Computed values

HSE06 gives K3P in P63/mmc a calculated direct gap E_g^dir of 0.91 eV.
r²SCAN gives Cs₂CaTa₂O₇ in Imm2, #44 a calculated direct gap E_g^dir of 3.69 eV.
HSE06 predicts that Tl2BiSbO4 in C2 has a calculated direct gap E_g^dir of 2.80 eV.
HSE06 predicts that Sn₂Mo₃O₈ in P3m1, #156 has a calculated direct gap E_g^dir of 2.19 eV.
HSE06 gives Zn₂PdO₄ in Imma, #74 a calculated direct gap E_g^dir of 1.97 eV.
HSE06 predicts that Sr₂GaNbO₆ in I4/m, #87 has a calculated direct gap E_g^dir of 5.06 eV, a crystal density of 5.91 g/cm^3 and an energy above the lowest-energy combination of other phases of -9 meV per atom. When it is measured, the band gap is 3.8 eV (powder, diffuse reflectance).
r2SCAN+U predicts that Sr₅Co₂Fe₂O₁₁ in Immm, #71 has a calculated direct gap E_g^dir of 1.61 eV.
HSE06 gives Ca₄HgO₅ in C2, #5 a calculated direct gap E_g^dir of 3.24 eV.
r2SCAN+rVV10 predicts that BaMn₂O₃ in Immm, #71 has a calculated direct gap E_g^dir of 1.63 eV.
PBE predicts that Ba₂SbH in I4̄2d, #122 has a calculated direct gap E_g^dir of 0.40 eV.
r2SCAN+U gives Cs₃CoO₃Br in P1̄, #2 a calculated direct gap E_g^dir of 1.81 eV.
PBE0 predicts that KSc(SO₄)₂ in R3, #146 has a calculated direct gap E_g^dir of 7.55 eV, a crystal density of 2.63 g/cm^3 and an energy above the lowest-energy combination of other phases of 20 meV per atom. As measured, KSc(SO4)2 (monoclinic, KFe(SO4)2 type, C2/m) has a density of 2.49 g/cm³ (directly measured density).
HSE06 predicts that rutile ZnF2 in P42/mnm has a calculated direct gap E_g^dir of 6.18 eV. Experimentally, it has a band gap of 7.0 eV.
HSEsol predicts that KAg3Te2 in P-3m1 has a calculated direct gap E_g^dir of 2.51 eV and a crystal density of 5.05 g/cm^3.
r²SCAN gives Fe(OH)₂Cl in P4̄2₁m, #113 a calculated direct gap E_g^dir of 2.10 eV.
HSE06 predicts that Mg2BN2Cl in C2/c has a calculated direct gap E_g^dir of 5.22 eV.
r²SCAN predicts that Mg2NBr in P-3m1 has a calculated direct gap E_g^dir of 1.49 eV.
HSE06 gives Pb2LuNbO6 in R3 a calculated direct gap E_g^dir of 4.05 eV.
HSE06 predicts that stannite CCdTS in I4̄2m, #121 has a calculated direct gap E_g^dir of 1.09 eV. Measurements on it find a band gap of 1.37 eV.
HSE06 gives SrHf(BO₃)₂ in R3̄c, #167 a calculated direct gap E_g^dir of 7.14 eV.
HSE06 predicts that Tl₂CdSnTe₄ in I4̄2m, #121 has a calculated direct gap E_g^dir of 1.10 eV.
r2SCAN+U+rVV10 gives Mn2F5 in P-1 a calculated direct gap E_g^dir of 1.18 eV.
r²SCAN predicts that FeNpO4 in P2/c has a calculated direct gap E_g^dir of 0.88 eV.
HSE06 gives Li₃VS₄ in Pmn2₁, #31 a calculated direct gap E_g^dir of 2.80 eV.
HSE06 predicts that Ba₂LuNbO₆ in R3̄, #148 has a calculated direct gap E_g^dir of 4.62 eV, a crystal density of 7.22 g/cm^3 and an energy above the lowest-energy combination of other phases of -59 meV per atom.
HSE06 predicts that SrSiN₂ in P2₁/c, #14 has a calculated direct gap E_g^dir of 4.22 eV. In the lab, SrSiN2 (P21/c) shows a band gap of 4.2 eV (powder, diffuse reflectance).
HSEsol predicts that lithium perchlorate in I4̄2m, #121 has a calculated direct gap E_g^dir of 8.92 eV, a crystal density of 2.41 g/cm^3 and an energy above the lowest-energy combination of other phases of 37 meV per atom. In experiments on LiClO4 (orthorhombic, Pnma), the density is 2.428 g/cm³.
HSE06 gives Li₃Nb₂S₄Cl in R3̄m, #166 a calculated direct gap E_g^dir of 1.85 eV.
HSE06 gives AuThN in I4₁/amd, #141 a calculated direct gap E_g^dir of 0.63 eV.
r2SCAN+rVV10 gives cupric bromide in C2/m, #12 a calculated direct gap E_g^dir of 0.81 eV.
HSE06 predicts that CuPF6 in R-3 has a calculated direct gap E_g^dir of 3.82 eV.
HSE06 gives Mg₅Po₃Te₂ in Cmc2₁, #36 a calculated direct gap E_g^dir of 2.38 eV.